formula  symmetry  case  measured  method  remark  result
orthorhombic TiVB2  Pmc21  m/n superlattice, m = 1, n = 1  -  r2SCAN meta-GGA  -  E_f -0.89 eV per atom
rhombohedral Hf2GaC  R-3m  -  -  r2SCAN meta-GGA  -  computed electronic band gap 0.00 eV
MoP2  Cmc21  -  band gap = 0 eV (orthorhombic Cmc21, metallic, no gap)  HSE06 hybrid DFT  -  computed electronic band gap 0.00 eV
tetragonal Ba2ScBiN6  P4/mmm  m/n superlattice, m = 1, n = 1  -  DFT-LDA  -  electronic density of states near the Fermi level (within about 0.4 eV) 1.015 states/eV per atom
tetragonal HfMn2P2  I4/mmm  -  -  r2SCAN meta-GGA  -  a 3.817 angstrom; cell length c 8.813 angstrom; density ρ 9.060 g/cc; average nearest-neighbour interatomic distance 2.331 angstrom; average bond length from P to its 5 closest atoms 2.204 angstrom
HfTiFe3As2  R3m  1 + 1 superlattice  -  MACE-MPA-0+D3(BJ) (machine-learned potential)  -  Hill-averaged shear modulus GH 84.48 GPa; Hill-averaged Young's modulus 225.6 GPa; c11 366.6 GPa; c12 192.1 GPa; c13 169.2 GPa; c33 284.3 GPa
orthorhombic Mn2FeCo  Amm2  m/n superlattice, m = 1, n = 1  -  r2SCAN meta-GGA  -  electronic density of states near the Fermi level (within about 0.4 eV) 1.253 states/eV per atom
trigonal Ca2VO3  P-3m1  -  -  HSE06 hybrid DFT  not the ground state  net magnetization 0.50 μB/atom
monoclinic ScFeSiSe  C2/m  m/n superlattice, m = 2, n = 2  -  r2SCAN meta-GGA  -  cell volume per atom 17.6 Å³/atom
rhombohedral Lu4Sb2BiAs  R-3m  m/n superlattice, m = 1, n = 1  -  HSE06 hybrid DFT  -  computed electronic band gap 0.00 eV
trigonal TaNbPt2Se6Te2  P3m1  m/n superlattice, m = 2, n = 2  -  rVV10  -  computed electronic band gap 0.00 eV
hexagonal BaAuSi  P-6m2  -  -  r2SCAN meta-GGA  -  electronic density of states near the Fermi level (within about 0.4 eV) 0.664 states/eV per atom
TiSeS  Imma  1 + 1 superlattice  -  GFN1-xTB (tight binding)  doubtful: it relaxed to a cell whose proportions differ from the given one's by over 8%  electronic density of states near the Fermi level (within about 0.4 eV) 1.556 states/eV per atom
trigonal YCu3As2  P-3m1  -  -  r2SCAN meta-GGA  -  E_f -0.57 eV per atom
SrCaMgH6  P-3m1  2 + 2 superlattice  -  DFT-LDA  -  hole effective mass mh* harmonically averaged over directions 0.386 m0
CsZnP  P63/mmc  -  -  PET-OMAD-S (machine-learned potential)  -  E_f -0.41 eV per atom